Within r2SCAN, HfO₆TaV [P4₂nm] is found to have a unit-cell parameter a of 4.729 Å, a c-axis length of 9.298 Å, a mass per unit volume of 8.088 g/cm^3 and a mean distance to the closest neighbouring atom of 2.002 Å.

Within PBEsol, InMoN₂ [R-3m] is found to have a unit-cell parameter a of 2.966 Å, a c-axis length of 19.99 Å, a mass per unit volume of 7.808 g/cm^3 and a mean distance to the closest neighbouring atom of 2.242 Å.

Au₃Zr [Pmmn] (biaxial ε∥ = +3%, (010) plane) was studied in r2SCAN, where its unit-cell parameter a equals 4.986 Å, its lattice parameter b equals 5.929 Å, its c-axis length equals 5.063 Å, its mass per unit volume equals 15.14 g/cm^3, its mean distance to the closest neighbouring atom equals 2.907 Å and its smallest first-neighbour distance of gold equals 2.903 Å. When Au3Zr (Pmmn) is measured, a = 4.802 Å (polycrystal, X-ray Rietveld refinement, on the paper's own axes).

Within r2SCAN, AlNi₄Si₃Y₂ [P-4m2] (biaxial ε∥ = -0.8%, (001) plane) is found to have a unit-cell parameter a of 3.917 Å, a c-axis length of 9.680 Å, a mass per unit volume of 5.856 g/cm^3, a mean distance to the closest neighbouring atom of 2.449 Å, a smallest first-neighbour distance of nickel of 2.290 Å and a first-shell Ni bond distance (max.) of 2.363 Å.

Within PBEsol, FeRh₄Si₂ [R-3m] is found to have a unit-cell parameter a of 4.050 Å, a c-axis length of 19.89 Å, a mass per unit volume of 9.231 g/cm^3 and a mean distance to the closest neighbouring atom of 2.433 Å.

Within PBEsol, LuSnO [P4/nmm] is found to have a unit-cell parameter a of 3.863 Å, a c-axis length of 7.525 Å, a mass per unit volume of 9.160 g/cm^3 and a mean distance to the closest neighbouring atom of 2.465 Å.

Within PBEsol, Li2Ge2Se3 [C2/m] (remark: doubtful) is found to have a unit-cell parameter a of 13.24 Å and a lattice parameter β (conventional cell) of 115.8 deg.

RuRhCo2Al4 [I4/mmm] was studied in r2SCAN, where its unit-cell parameter a equals 4.122 Å, its c-axis length equals 11.57 Å, its mass per unit volume equals 7.259 g/cm^3, its mean distance to the closest neighbouring atom equals 2.504 Å, its smallest first-neighbour distance of ruthenium equals 2.545 Å and its first-shell Ru bond distance (max.) equals 2.545 Å.

N₃NbTi₂ [Immm] (biaxial ε∥ = -3%, (010) plane) was studied in r2SCAN, where its unit-cell parameter a equals 2.941 Å, its lattice parameter b equals 4.358 Å, its c-axis length equals 8.876 Å, its mass per unit volume equals 6.735 g/cm^3, its mean distance to the closest neighbouring atom equals 2.065 Å and its smallest first-neighbour distance of nitrogen equals 2.044 Å.

Within PBEsol, MgZn3O4 [Pm] (+0.75% uniaxial strain along [001]) is found to have a unit-cell parameter a of 5.181 Å, a lattice parameter b of 3.246 Å, a c-axis length of 5.651 Å, a mass per unit volume of 4.969 g/cm^3, a mean distance to the closest neighbouring atom of 1.972 Å and a smallest first-neighbour distance of oxygen of 1.962 Å.

Within PBE+U, Co₃F₆O₆V₄ [C2] is found to have a unit-cell parameter a of 10.69 Å, a lattice parameter b of 7.795 Å, a c-axis length of 8.021 Å and a lattice parameter β (conventional cell) of 128.4 deg.

hematite (Fe₂O₃) was studied in r2SCAN, where its unit-cell parameter a equals 5.092 Å, its c-axis length equals 13.77 Å, its mass per unit volume equals 5.144 g/cm^3, its mean distance to the closest neighbouring atom equals 1.966 Å, its smallest first-neighbour distance of iron equals 1.966 Å and its first-shell Fe bond distance (max.) equals 2.124 Å. Experiment gives it a = 5.034, c = 13.749 Å (hematite (alpha)) and a density of 5.12 g/cm³ (hematite).

AsAuSr [P-6m2] was studied in r2SCAN, where its unit-cell parameter a equals 4.452 Å, its c-axis length equals 4.370 Å, its mass per unit volume equals 7.958 g/cm^3, its mean distance to the closest neighbouring atom equals 2.838 Å, its smallest first-neighbour distance of gold equals 2.570 Å and its first-shell Au bond distance (max.) equals 2.570 Å.

Within PBEsol, CuLaO₃ [Ama2] is found to have a unit-cell parameter a of 5.408 Å, a lattice parameter b of 12.65 Å, a c-axis length of 3.985 Å, a mass per unit volume of 6.101 g/cm^3 and a mean distance to the closest neighbouring atom of 1.949 Å.

Within r²SCAN+rVV10, C5Cl3MnO5Sn [P21/c] is found to have a unit-cell parameter a of 13.80 Å, a lattice parameter b of 12.91 Å, a c-axis length of 12.77 Å, a mass per unit volume of 2.471 g/cm^3, a mean distance to the closest neighbouring atom of 1.506 Å and a lattice parameter β (conventional cell) of 97.31 deg. When it is measured, a = 14.1, b = 13.38, c = 13.27 Å (crystal structure determination, on the paper's own axes).

Within r2SCAN, NbPdTa [P4/nmm] is found to have a unit-cell parameter a of 3.291 Å, a c-axis length of 9.389 Å, a mass per unit volume of 12.42 g/cm^3 and a mean distance to the closest neighbouring atom of 2.748 Å.

Ba₂Bi₂Zn [Ibam] was studied in r2SCAN, where its unit-cell parameter a equals 7.349 Å, its lattice parameter b equals 14.46 Å, its c-axis length equals 7.146 Å, its mass per unit volume equals 6.628 g/cm^3 and its mean distance to the closest neighbouring atom equals 3.080 Å. In the lab, it shows a = 7.28, b = 14.325, c = 7.089 Å (200 K, diffraction, on the paper's own axes).

PS₁₂Sb₇ [Pm] was studied in HSE06+D3, where its unit-cell parameter a equals 11.21 Å, its lattice parameter b equals 3.754 Å, its c-axis length equals 11.52 Å, its mass per unit volume equals 4.346 g/cm^3, its mean distance to the closest neighbouring atom equals 2.436 Å and its lattice parameter β (conventional cell) equals 90.76 deg.

TiSe3 [Cmcm] was studied in r²SCAN+D3(BJ), where its unit-cell parameter a equals 5.309 Å, its lattice parameter b equals 18.54 Å, its c-axis length equals 3.549 Å, its mass per unit volume equals 5.414 g/cm^3, its mean distance to the closest neighbouring atom equals 2.453 Å and its smallest first-neighbour distance of selenium equals 2.318 Å.

Cu₄Ge₄Y₃ [Immm] was studied in r2SCAN, where its unit-cell parameter a equals 4.187 Å, its lattice parameter b equals 6.624 Å, its c-axis length equals 13.88 Å, its mass per unit volume equals 7.002 g/cm^3 and its mean distance to the closest neighbouring atom equals 2.616 Å.

Within r2SCAN, Ruddlesden–Popper LaLiO₄Ti (under 9 GPa) is found to have a unit-cell parameter a of 3.675 Å, a c-axis length of 12.36 Å, a mass per unit volume of 5.129 g/cm^3, a mean distance to the closest neighbouring atom of 1.963 Å and an average distance from the Li site to the atoms in its nearest-neighbour shell of 1.791 Å. Experimentally, LaLiO4Ti (P4/nmm) at ambient pressure has a = 3.772, c = 12.083 Å (diffraction).

WC-type BRu (uniaxial strain ∥ [11-20]: -1.6%) was studied in r2SCAN, where its unit-cell parameter a equals 2.858 Å, its c-axis length equals 2.854 Å, its mass per unit volume equals 9.299 g/cm^3, its mean distance to the closest neighbouring atom equals 2.172 Å, its smallest first-neighbour distance of boron equals 2.172 Å and its first-shell B bond distance (max.) equals 2.182 Å. As measured, unstrained BRu (P-6m2) has a = 2.851, c = 2.855 Å (experimental value quoted from the source's ref. 10).

Within HSE06+D3, C7H9N [Fdd2] (at 1 GPa) is found to have a unit-cell parameter a of 13.31 Å, a lattice parameter b of 14.20 Å, a c-axis length of 6.077 Å, a mass per unit volume of 1.239 g/cm^3, a mean distance to the closest neighbouring atom of 1.130 Å and a smallest first-neighbour distance of hydrogen of 1.081 Å. In the lab, C7H9N (Fdd2) shows a = 13.782, b = 14.805, c = 6.317 Å (120 K, diffraction, on the paper's own axes).

Ba2Sc2O5 [C2/m] was studied in r2SCAN, where its unit-cell parameter a equals 11.77 Å, its lattice parameter b equals 4.232 Å, its mass per unit volume equals 4.944 g/cm^3, its mean distance to the closest neighbouring atom equals 2.135 Å and its lattice parameter β (conventional cell) equals 107.7 deg.

Within r2SCAN, C₃Si₂Sn₇ [P3m1] (under 4 GPa) is found to have a unit-cell parameter a of 3.254 Å, a c-axis length of 26.22 Å, a mass per unit volume of 6.377 g/cm^3, a mean distance to the closest neighbouring atom of 2.329 Å, a smallest first-neighbour distance of tin of 2.083 Å and a first-shell Sn bond distance (max.) of 3.619 Å.

N₂Pt [Pa-3] was studied in HSE06, where its unit-cell parameter a equals 4.783 Å, its mass per unit volume equals 13.54 g/cm^3, its mean distance to the closest neighbouring atom equals 1.632 Å, its smallest first-neighbour distance of platinum equals 2.066 Å and its first-shell Pt bond distance (max.) equals 2.066 Å. Experiment gives it a = 4.804 Å (synchrotron X-ray diffraction).

ZrPd4Au4 [I4/mmm] was studied in r2SCAN, where its unit-cell parameter a equals 8.474 Å, its c-axis length equals 4.168 Å, its mass per unit volume equals 14.48 g/cm^3 and its mean distance to the closest neighbouring atom equals 2.802 Å.

C4Cl4S3 [P-1] (at 2 GPa) was studied in HSE06+D3, where its unit-cell parameter a equals 7.329 Å, its lattice parameter b equals 7.666 Å, its c-axis length equals 8.478 Å, its mass per unit volume equals 2.263 g/cm^3, its mean distance to the closest neighbouring atom equals 1.641 Å and its smallest first-neighbour distance of chlorine equals 1.677 Å.

AuSn4InSb4 [P2] was studied in PBEsol, where its unit-cell parameter a equals 6.589 Å, its lattice parameter b equals 6.529 Å, its c-axis length equals 6.639 Å, its mass per unit volume equals 7.998 g/cm^3, its mean distance to the closest neighbouring atom equals 2.920 Å and its lattice parameter β (conventional cell) equals 112.2 deg.

SSc₄Zr [C2/c] (under 1 GPa) was studied in r2SCAN, where its unit-cell parameter a equals 15.16 Å, its lattice parameter b equals 5.900 Å, its c-axis length equals 6.337 Å, its mass per unit volume equals 3.685 g/cm^3, its mean distance to the closest neighbouring atom equals 2.611 Å and its smallest first-neighbour distance of sulfur equals 2.470 Å.

Within HSE06, Ba₂CdO₇Sn₂ [I4/mmm] (under 10 GPa) is found to have a unit-cell parameter a of 4.005 Å, a c-axis length of 20.71 Å, a mass per unit volume of 7.365 g/cm^3, a mean distance to the closest neighbouring atom of 2.149 Å and a mean bond length between the Cd site and its 12 nearest neighbours of 2.773 Å.

Within r2SCAN, Ba₂CaRuSe₆ [I4/m] (biaxial ε∥ = -2.4%, (001) plane) is found to have a unit-cell parameter a of 6.605 Å, a c-axis length of 12.22 Å, a mass per unit volume of 5.540 g/cm^3, a mean distance to the closest neighbouring atom of 2.707 Å, a smallest first-neighbour distance of calcium of 2.731 Å and a first-shell Ca bond distance (max.) of 2.731 Å.